{"compound": "LiCa2Os3", "space_group": "P63/mmc", "method": "DFT (LDA)", "bulk modulus K [GPa]": 138}
{"compound": "Mn-Co-Ga compound Mn2CoGa", "space_group": "Imm2", "method": "DFT (r2SCAN)", "bulk modulus K [GPa]": 115}
{"compound": "Ca7MnTaW7O32", "space_group": "P1", "method": "r2SCAN+U+rVV10", "bulk modulus K [GPa]": 84}
{"compound": "TbB2C2", "space_group": "P4/mbm", "method": "DFT (r2SCAN)", "bulk modulus K [GPa]": 189}
{"compound": "CdV7F16", "space_group": "Immm", "method": "r2SCAN+U", "bulk modulus K [GPa]": 103}
{"compound": "Ra-Mg-Au compound Ra3MgAu5", "space_group": "Pmmn", "method": "DFT (r2SCAN)", "bulk modulus K [GPa]": 42}
{"compound": "CsThCuPo3", "space_group": "Cmcm", "method": "r2SCAN+rVV10", "bulk modulus K [GPa]": 23}
{"compound": "ZrWMo", "space_group": "Imma", "method": "DFT (r2SCAN)", "bulk modulus K [GPa]": 210}
{"compound": "Nb-Ru-Ga compound NbRu3Ga4", "space_group": "Im-3m", "method": "DFT (r2SCAN)", "bulk modulus K [GPa]": 201}
{"compound": "orthorhombic FeSe2", "method": "r2SCAN+rVV10", "bulk modulus K [GPa]": 130, "expt.": "bulk modulus = 114.1 GPa (marcasite, single crystal, 298 K, third-order Birch-Murnaghan fit, K0' fixed at 4.6, single-crystal X-ray diffraction)"}
{"compound": "SrRuO3(O2)", "space_group": "P-1", "method": "DFT (r2SCAN)", "bulk modulus K [GPa]": 55}
{"compound": "CuV2O6", "space_group": "Pbcn", "method": "DFT (r2SCAN)", "bulk modulus K [GPa]": 151}
{"compound": "V5O9", "space_group": "P-1", "method": "DFT (r2SCAN)", "bulk modulus K [GPa]": 110}
{"compound": "SmCoGe2", "space_group": "Immm", "method": "DFT (r2SCAN)", "bulk modulus K [GPa]": 114}
{"compound": "Gd(CN2)F", "space_group": "Pnma", "method": "DFT (r2SCAN)", "bulk modulus K [GPa]": 58}
{"compound": "MgWSiN4", "space_group": "I-4", "method": "DFT (r2SCAN)", "bulk modulus K [GPa]": 112}
{"compound": "Ba2FeTiO6", "space_group": "I4/mmm", "method": "DFT (r2SCAN)", "bulk modulus K [GPa]": 139}
{"compound": "Co-Au-Ga compound Co5Au2Ga2", "space_group": "I4/mmm", "method": "DFT (r2SCAN)", "bulk modulus K [GPa]": 159}
{"compound": "Heusler Ni2ZrAl", "method": "DFT (r2SCAN)", "bulk modulus K [GPa]": 164}
{"compound": "Be2GeSiP4", "space_group": "I-42m", "method": "r2SCAN+rVV10", "bulk modulus K [GPa]": 99}
{"compound": "La2Y5Hf6N15 (lanthanum yttrium hafnium nitride)", "space_group": "C2/m", "method": "DFT (r2SCAN)", "bulk modulus K [GPa]": 181}
{"compound": "Hf3Si2N6", "space_group": "R-3m", "method": "DFT (r2SCAN)", "bulk modulus K [GPa]": 116}
{"compound": "NaCa4Hg2TlC16", "space_group": "P-3m1", "method": "r2SCAN+rVV10", "bulk modulus K [GPa]": 90}
{"compound": "Hg2Mn3O8", "space_group": "C2/m", "method": "r2SCAN+U", "bulk modulus K [GPa]": 145}
{"compound": "Ca3(PO4)2", "space_group": "R-3m", "method": "DFT (r2SCAN)", "bulk modulus K [GPa]": 113, "expt.": "bulk modulus = 100.2 GPa (powder, 300 K, synchrotron XRD in diamond-anvil cell to 40 GPa)"}
{"compound": "Sr4Mg2Sb2S3", "space_group": "P-3m1", "method": "r2SCAN+rVV10", "bulk modulus K [GPa]": 48}
{"compound": "La2TiN3 (lanthanum titanium nitride)", "space_group": "C2/c", "method": "DFT (r2SCAN)", "bulk modulus K [GPa]": 126}
{"compound": "MgPd5Te (magnesium palladium telluride)", "space_group": "P4/mmm", "method": "DFT (PBEsol)", "bulk modulus K [GPa]": 146}
{"compound": "Ir3Be2Al", "space_group": "P-3m1", "method": "DFT (r2SCAN)", "bulk modulus K [GPa]": 259}
{"compound": "Cr23C6-type Fe23B6", "space_group": "Fm-3m", "method": "DFT (r2SCAN)", "bulk modulus K [GPa]": 191}
{"compound": "NiCo4Te10", "space_group": "C2/m", "method": "DFT (r2SCAN)", "bulk modulus K [GPa]": 43}
{"compound": "Mg2FeTi3N6 (magnesium iron titanium nitride)", "space_group": "P2_1/m", "method": "DFT (r2SCAN)", "bulk modulus K [GPa]": 226}